Simulation summary

compound & symmetry & case & experiment & theory & remark & result \\
\hline
GeCl & R-3m & - & - & the study of doping limits (r²SCAN+rVV10, against HSE06's band edges) & - & p-type doping limit above the valence-band top -0.16 eV \\
Ni3Bi2S2 & I213 & - & - & HSE06 with spin-orbit coupling & - & narrowing of HSE06's band gap by spin-orbit coupling 0.00 eV \\
monoclinic HfTi$_2$O$_6$ & C2/m, monoclinic & - & - & HSE06 with spin-orbit coupling & - & calculated band gap 4.69 eV \\
Na2TiO3 & C2/c & (101) surface & - & r2SCAN & - & surface energy 0.57 J/m² \\
monoclinic In$_2$Ge$_2$O$_7$ & P2$_1$/c, monoclinic & - & In2Ge2O7 (C2/m): band gap 4.43 eV & G₀W₀@r²SCAN & - & calculated band gap by G0W0 4.41 eV \\
monoclinic Ta$_2$NiSi$_2$ & C2/m, monoclinic & - & - & r2SCAN & - & formation energy -0.66 eV per atom \\
orthorhombic La$_4$Co$_3$O$_9$ & Pnma, orthorhombic & (010) surface & - & r2SCAN & - & surface energy 0.96 J/m² \\
ilmenite-type MgSnO3 & R-3 & - & - & r2SCAN & - & formation energy -2.32 eV per atom \\
triclinic Sc$_7$V$_9$O$_{24}$ & P1, triclinic & element: V & - & PBEsol+U+V & - & mean U by linear response 5.93 eV; mean V to the ligands by linear response 1.05 eV; d share of the valence-band top by PBEsol+U+V 49 % \\
rhombohedral YInSe$_3$ & R3m, rhombohedral & - & - & rev-vdW-DF2 & - & volume 28.7 Å³ per atom \\
cubic AgTe$_2$ & Pa$\bar{3}$, cubic & - & - & HSE06 & - & calculated band gap 0.00 eV \\
zinc-blende ZnSe & F-43m & - & volume 22.55 Å³/atom (diffraction) & r²SCAN+rVV10 & - & volume 22.4 Å³ per atom \\
Ca2Pd2Sn & C2/c & - & - & r²SCAN+rVV10 & - & net magnetic moment 0.00 μB per atom \\
rhombohedral Ti$_3$Nb$_3$Sn$_2$ & R32, rhombohedral & - & - & r2SCAN & - & bulk modulus 143 GPa \\
Ba2Y2O5 & C2/m & - & - & DD-RSH-CAM with spin-orbit coupling & - & calculated band gap 5.71 eV \\
orthorhombic Cd$_3$Te$_2$Se & Imm2, orthorhombic & (010) surface & - & r²SCAN+rVV10 & - & surface energy 0.37 J/m² \\
orthorhombic Mn$_3$NiP$_2$ & Pmc2$_1$, orthorhombic & - & - & r2SCAN & - & largest atomic moment 3.69 μB; magnetisation 0.77 T; size of the spin polarisation at Fermi level 65 %; lead of parallel spins over the best other order -79 meV per magnetic atom \\
monoclinic Mg$_2$Cd$_2$Te$_3$Se & C2, monoclinic & neutral V$_\text{Se}$ & - & r²SCAN+rVV10 & - & change of the net moment by a vacancy 0.00 μB \\
Y3GeN2 & P63/mmc & - & - & HSE06 & - & calculated band gap 0.00 eV \\
orthorhombic V$_3$GaC & Cmcm, orthorhombic & dilute solid solution of arsenic & - & r2SCAN & - & heat of solution of As -1.37 eV; heat of solution of As at saturation 0.26 eV; change of volume by one atom of As -0.9 Å³ \\
cubic Ba$_3$Rh$_4$Sn$_4$ & I$\bar{4}$3m, cubic & (310) surface & - & r2SCAN & - & surface energy 0.92 J/m² \\
tetragonal Ti$_3$Cu & P4/mmm, tetragonal & - & - & r2SCAN & - & shear modulus 56 GPa; Young's modulus 147 GPa \\
trigonal La$_9$Co$_2$In$_3$ & P$\bar{3}$m1, trigonal & - & - & r²SCAN, harmonic & - & lowest optical phonon at Γ (negative if imaginary) by r2SCAN -43 cm⁻¹; highest phonon at Γ without the LO shift by r2SCAN 165 cm⁻¹; lowest phonon among the waves that double the cell (negative if imaginary) by r2SCAN -47 cm⁻¹; most imaginary phonon (negative, or 0 if there is none) by r2SCAN -47 cm⁻¹; top of the phonon spectrum by r2SCAN 169 cm⁻¹ \\
orthorhombic Ag$_2$GeSeS$_2$ & Imm2, orthorhombic & (010) surface & - & r²SCAN+rVV10 & - & surface energy 0.39 J/m² \\
Cu2VO3(PO4) & Cm & (11-1) surface & - & r²SCAN+U+rVV10 & may be polar & surface energy 0.81 J/m² \\
triclinic Ag$_{16}$Hg$_8$PtGe$_7$O$_{32}$ & P1, triclinic & - & - & r2SCAN & - & shear modulus 14 GPa; Young's modulus 38 GPa \\
trigonal Bi$_4$As$_2$Se$_3$ & P$\bar{3}$m1, trigonal & - & - & r²SCAN+D4 & - & formation energy -0.23 eV per atom \\
monoclinic Bi$_3$TeS$_6$ & P2$_1$/m, monoclinic & (100) surface & - & LDA & - & surface energy 0.39 J/m² \\
orthorhombic Dy$_2$ScNbO$_7$ & Imma, orthorhombic & - & - & r2SCAN & 4f moments left out & net magnetic moment 0.00 μB per atom \\
Ca7GeRu16O48 & Cm & (001) surface & - & PBEsol & - & surface energy 0.56 J/m² \\
ZnBe2S3 & Fdd2 & - & - & r2SCAN & - & formation energy -1.12 eV per atom \\
orthorhombic ZrGe$_2$ & Cmcm, orthorhombic & (021) surface & - & r2SCAN & on (021), next to Ge and Zr & barrier to splitting adsorbed H2 in r2SCAN 0.45 eV; barrier to splitting gaseous H2 in r2SCAN 0.34 eV; energy of H2's fragments side by side in r2SCAN -0.21 eV; transition-state energy for splitting H2 in r2SCAN 0.34 eV \\